Within r2SCAN + spin-orbit coupling, perovskite CoInO3 (space group Pnma) is found to have a r2SCAN gap with SOC of 0.99 eV. moschelite (HgI) was studied in r2SCAN + spin-orbit coupling, where its r2SCAN gap with SOC equals 1.66 eV. Measurements on HgI (I4/mmm) find a band gap of 2.37 eV (at 300 K, by optical absorption, on a single crystal).